inverse perovskite Ba3PbO (Pm-3m): theory against experiment

Volume
- calculated, PBE+D3(BJ): 33.82 Å³/atom
- calculated, revTPSS: 32.67 Å³/atom
- calculated, SevenNet-0 (machine-learned potential): 34.25 Å³/atom
- calculated, r²SCAN: 33.08 Å³/atom
- calculated, GGA-PBEsol: 31.99 Å³/atom
- calculated, N12: 32.48 Å³/atom
- calculated, revPBE: 34.87 Å³/atom
- calculated, LAK: 34.72 Å³/atom
- calculated, vdW-DF-cx: 32.19 Å³/atom
- calculated, r2SCAN+D3(BJ): 32.56 Å³/atom
- calculated, rSCAN: 33.45 Å³/atom
- calculated, HSE: 33.01 Å³/atom
- calculated, GGA-PBE: 33.97 Å³/atom
- calculated, LDA: 30.87 Å³/atom
- measured: 32.54 Å³/atom (diffraction)

Lattice constant a
- calculated, GGA-PBE: 5.553 Å
- calculated, r²SCAN: 5.486 Å
- calculated, GGA-PBEsol: 5.428 Å
- measured: 5.489 Å (single crystal, 295 K, single-crystal X-ray diffraction)
- measured: 5.459 Å (diffraction)